DFT results

KHTe [R3m, #160] by r²SCAN+rVV10 -> mean atomic volume 30.1 Å³/atom
Ba3InN [Pm-3m, #221], spin polarization neglected by r²SCAN+rVV10 -> mean atomic volume 34.1 Å³/atom
LiBaAl4O6N [P6_3mc, #186] by r2SCAN meta-GGA -> mean atomic volume 11.9 Å³/atom
monoclinic LiVO3 [C2/c] by r2SCAN meta-GGA -> mean atomic volume 11.6 Å³/atom
CeIr [Cmcm, #63] by r²SCAN+rVV10 -> mean atomic volume 21.5 Å³/atom
CsLiTl2O4 [P2/m, #10] by r2SCAN meta-GGA -> mean atomic volume 15.6 Å³/atom
TlHf2ZrS6 [Cm, #8] by r2SCAN meta-GGA -> mean atomic volume 27.1 Å³/atom
In6WO12 [R-3, #148] by r2SCAN meta-GGA -> mean atomic volume 12.3 Å³/atom [lab value: volume 12.19 Å³/atom (diffraction)]
BaCuSi [P6_3/mmc, #194] by r2SCAN meta-GGA -> mean atomic volume 25.1 Å³/atom
Na3ScBr6 [C2/m, #12] by r²SCAN+rVV10 -> mean atomic volume 28.7 Å³/atom [lab value: Na3ScBr6 (P-31c): volume 29.78 Å³/atom (diffraction)]
BaGa2Te4 [P4/nbm] by r²SCAN+rVV10 -> mean atomic volume 34.7 Å³/atom
PtSi39 [I-4], no spin by r2SCAN meta-GGA -> mean atomic volume 20.1 Å³/atom
La2Al3Ge4 [Cmce, #64] by r2SCAN meta-GGA -> mean atomic volume 20.8 Å³/atom
Cs3GdO3 [P-1] by r2SCAN meta-GGA -> mean atomic volume 27.4 Å³/atom
LaPtGe3 [I4mm, #107] by r2SCAN meta-GGA -> mean atomic volume 20.3 Å³/atom
Zn2(AsO4)(OH) [Pnnm, #58] by r²SCAN+rVV10 -> mean atomic volume 11.7 Å³/atom [lab value: volume 12.06 Å³/atom (diffraction)]
ordered Ta0.5Nb0.5C [R-3m, #166] by r2SCAN meta-GGA -> mean atomic volume 11.2 Å³/atom
Bi2Ge6O15 [P6_3/m, #176] by r2SCAN meta-GGA -> mean atomic volume 15.3 Å³/atom
Li3GdSb2 [P-3m1] by r2SCAN meta-GGA -> mean atomic volume 21.6 Å³/atom
NaCl-type ThGe by GGA-PBE -> mean atomic volume 28.1 Å³/atom [lab value: volume 27.63 Å³/atom (diffraction)]
Y3Ni2PdTl3 [Cmcm] by r2SCAN meta-GGA -> mean atomic volume 22.1 Å³/atom
Th2ZrNi4 [Immm] by GGA-PBE -> mean atomic volume 19.1 Å³/atom
Ti9Mo2Re6Cd2 [I4/mmm, #139] by r²SCAN+rVV10 -> mean atomic volume 15.7 Å³/atom
Y4Pd4H [Cm, #8], spin polarization neglected by r2SCAN meta-GGA -> mean atomic volume 19.9 Å³/atom
BaCdOSe [P6_3mc, #186] by r²SCAN+rVV10 -> mean atomic volume 25.0 Å³/atom
BaThRu4B4 [F222, #22] by r2SCAN meta-GGA -> mean atomic volume 15.3 Å³/atom
CaAs2O6 [P-31m, #162] by r2SCAN meta-GGA -> mean atomic volume 11.5 Å³/atom
CsLuS2 [R-3m] by r²SCAN+rVV10 -> mean atomic volume 27.4 Å³/atom
Sr2CeNiO6 [P2_1/c, #14] by r²SCAN+U -> mean atomic volume 13.1 Å³/atom
Lu2O2S [P6_3/mmc, #194] by r2SCAN meta-GGA -> mean atomic volume 15.4 Å³/atom
Rb2ZrBr6 [Fm-3m, #225] by r²SCAN+rVV10 -> mean atomic volume 33.1 Å³/atom
NbO2Cl [P2_1/m, #11] by r²SCAN+rVV10 -> mean atomic volume 18.2 Å³/atom